Calculated properties

With PBE0, we obtain for orthorhombic RbPSe<sub>6</sub> [Pca2<sub>1</sub>] (structure relaxed with r2SCAN+rVV10) a calculated band gap of 3.4 eV.
Experiment gives InP (F-43m) a band gap of 1.41 eV (zincblende, 0 K). With r2SCANh, we obtain for indium(III) phosphide a calculated band gap of 1.5 eV.
With r2SCANh, we obtain for monoclinic aluminum molybdate a calculated band gap of 5.2 eV.
Calculations on aragonite calcium carbonate with B3LYP yield a calculated band gap of 6.5 eV.
With PBE0, we obtain for rhombohedral rubidium chlorate [R3m] a calculated band gap of 8.0 eV.
When SnSe (Pnma) is measured, the band gap is 0.94 eV (orthorhombic Pnma layered, powder, 300 K, diffuse reflectance). Calculations on alpha-tin monoselenide (structure relaxed with r2SCAN+rVV10) with HSE06 with spin-orbit coupling yield a calculated band gap of 1.0 eV.
Experiment gives PbBr2 (Pnma) a band gap of 4.23 eV (from exciton spectrum). Calculations on cotunnite-type lead(II) bromide [Pnma] with HSE06, corrected for spin-orbit coupling yield a calculated band gap of 2.9 eV.
In the lab, Cs2AgF4 (phase not stated) shows an optical gap of 2.2 eV (optical absorption). With LC-ωPBE, we obtain for orthorhombic Cs<sub>2</sub>AgF<sub>4</sub> [Cmce] (structure from r2SCAN relaxation) a calculated band gap of 8.2 eV.
With PBE0, we obtain for monoclinic Ca<sub>3</sub>ZrSi<sub>2</sub>O<sub>9</sub> [P2<sub>1</sub>/c] a calculated band gap of 7.1 eV.
With BLYP, we obtain for EuB6 [Pm-3m] a calculated band gap of 0.0 eV.
Experimentally, NiNb2O6 (Pbcn) has a band gap of 2.2 eV (columbite-type orthorhombic). With PBEsol+DMFT at 600 K, paramagnetic, we obtain for NiNb2O6 [Pbcn] (on the r2SCAN+U structure) a calculated band gap of 3.5 eV.
Calculations on Mg2Pb [Fm-3m] with r2SCAN0 yield a calculated band gap of 1.1 eV.
Experiment gives MgTe (P63mc) a band gap of 3.49 eV (β, wurtzite, direct). Calculations on wurtzite magnesium telluride with HSE06, corrected for spin-orbit coupling yield a calculated band gap of 3.0 eV.
Calculations on diaspore (aluminium oxyhydroxide) with DFT-PBE yield a calculated band gap of 5.5 eV.
Calculations on rhombohedral K<sub>3</sub>B<sub>6</sub>O<sub>10</sub>Br [R3m] (structure from r2SCAN relaxation) with r2SCAN0 yield a calculated band gap of 7.7 eV.
Calculations on olivine cobalt(II) orthosilicate with optB86b-vdW yield a calculated band gap of 0.0 eV.
When TlHgCl3 (Pnma) is measured, the band gap is 2.74 eV (single crystal, 292 K, optical absorption edge). With BEEF-vdW, we obtain for orthorhombic TlHgCl<sub>3</sub> [Pnma] a calculated band gap of 2.9 eV.
Measurements on BiTeI (P3m1) find a band gap of 0.36 eV (trigonal polar layered, optical spectroscopy). Calculations on trigonal bismuth telluride iodide [P3m1] (structure relaxed with r2SCAN+rVV10) with HISS yield a calculated band gap of 1.9 eV.
Experimentally, Er2S3 (P21/m) has a band gap of 2.58 eV (monoclinic, single crystal). Calculations on D-type erbium sesquisulfide (structure from r2SCAN relaxation) with PBE0 (remark: 4f levels left out) yield a calculated band gap of 3.0 eV.
With PBE0, we obtain for Y-cesium tin triiodide (structure relaxed with r2SCAN+rVV10) a calculated band gap of 3.3 eV.
Experimentally, CdSe (P63mc) has a band gap of 1.8 eV (0 K). Calculations on wurtzite cadmium selenide [P6<sub>3</sub>mc] with r2SCANh yield a calculated band gap of 1.6 eV.
As measured, NbBr5 (phase not stated) has a band gap of 2.0 eV. With optB88-vdW, we obtain for triclinic niobium pentabromide [P-1] a calculated band gap of 1.4 eV.
Calculations on monoclinic Rb<sub>3</sub>Nb<sub>2</sub>AsSe<sub>11</sub> [Cc] (structure relaxed with r2SCAN+rVV10) with DD-r2SCANH with spin-orbit coupling yield a calculated band gap of 2.2 eV.
Calculations on SnF4 [I4/mmm] with LAK yield a calculated band gap of 4.1 eV.
Measurements on InF3 (R-3c) find a band gap of 8.2 eV. With optB86b-vdW, we obtain for rhombohedral indium(III) fluoride [R-3c] a calculated band gap of 4.1 eV.
Calculations on rhombohedral thallium bismuth telluride [R-3m] (structure relaxed with r2SCAN+rVV10) with QSGW yield a calculated band gap of 0.8 eV.
When GaAs (F-43m) is measured, the band gap is 1.4 eV (300 K). Calculations on zinc-blende GaAs [F-43m] (on the r2SCAN structure) with DD-r2SCANH with spin-orbit coupling yield a calculated band gap of 1.3 eV.
Measurements on ZnTe (F-43m) find a band gap of 2.26 eV (bulk). With r2SCANh, we obtain for ZnTe [F-43m] (on the r2SCAN+rVV10 structure) a calculated band gap of 2.4 eV.
Experiment gives CsBiGeS4 (monoclinic) a band gap of 2.28 eV. Calculations on CsBiGeS4 [P21/c] (on the r2SCAN+rVV10 structure) with PBE0 yield a calculated band gap of 3.2 eV.
Calculations on RhSb3 [Im-3] with vdW-DF2 yield a calculated band gap of 0.0 eV.
Calculations on monoclinic praseodymium calcium oxyborate [Cm] with PBE0 (remark: 4f levels left out) yield a calculated band gap of 6.8 eV.
As measured, ZrGeTe4 (Cmc21) has a band gap of 0.5 eV (photoresponse onset). With HSE06 with spin-orbit coupling, we obtain for orthorhombic ZrGeTe<sub>4</sub> [Cmc2<sub>1</sub>] (structure relaxed with r2SCAN+rVV10) a calculated band gap of 0.6 eV.